ordered Hg₀.₅Zn₀.₅S (No. 156) (-2% uniaxial deformation along [11-20]) was studied in PBE (remark: doubtful: the gap is so narrow that the bands may be crossed or inverted), where its theoretical band gap equals 0.05 eV.
Within SevenNet-0 (machine-learned potential), LuAg₂FeO₄ (No. 12) is found to have an average volume per atom of 14.4 Å³ per atom.
Zr₃GeO₈ (No. 71) was studied in PBEsol, where its theoretical min. direct gap equals 1.978 eV.
Within r2SCAN, MnCoNi₂ (No. 47) is found to have a magnetization M of 0.00 Bohr magnetons per atom.
Mn₂ZnS₃ (No. 12) (Immm ordering) was studied in vdW-DF2 (remark: not the ground state), where its magnetization M equals 1.47 Bohr magnetons per atom.
Within r2SCAN, ordered Mg₀.₅Zn₀.₅O (No. 26) (uniaxially strained by +1.6% along [100], zero transverse strain) is found to have a me* of 0.30 m0.
Within PBE, ScGa2AlN4 (Pm) (+2% uniaxial strain along [010], other dimensions held) is found to have a me* of 0.26 m0.
Within GFN1-xTB (tight binding), rock-salt PbSe (No. 225) (-0.8% equibiaxial strain in (110)) is found to have an average volume per atom of 25.7 Å³ per atom. Experiment gives unstrained PbSe (Fm-3m) a volume of 28.71 Å³/atom (diffraction).
Within PBEsol, Cd₃BeS₂Se₂ (No. 35) is found to have a me* of 0.14 m0.
Within PBE, ZrWCB (No. 160) (strained +0.75% in shear between [0001] and [1-100]) is found to have an electronic DOS in a window of about ±0.2 eV centered on the Fermi energy of 0.403 states/eV per atom, a mean magnitude of the group velocity on the Fermi surface of 4.502 10⁵ m/s, a strain-induced change in total energy of 0.429 meV/atom and a shear stress τ of 1.526 GPa.
Within revPBE+D3(BJ), KLiH2O2 (C2) is found to have a theoretical min. direct gap of 3.723 eV.
Within WC, zinc-blende BAs is found to have a me* of 0.29 m0.
Within PET-OMat-S (machine-learned potential), Cu₂CdSn (No. 187) (-1.2% equibiaxial strain in (11-20)) is found to have a strain-induced change in total energy of 0.889 meV/atom and an average in-plane stress (σxx + σyy)/2 (tensile > 0) of -0.718 GPa.
LiGaSiO4 (C2/m) (at 8 GPa) was studied in PBE0@PBE, where its theoretical min. direct gap equals 6.684 eV.
Within r2SCAN, KNiCrF₆ (No. 74) is found to have a magnetization M of 0.00 Bohr magnetons per atom.
Within PBEsol, Ba3HfTi2O9 (P4mm) (remark: doubtful) is found to have a hole conductivity effective mass (directional harmonic mean) of 1.161 m0.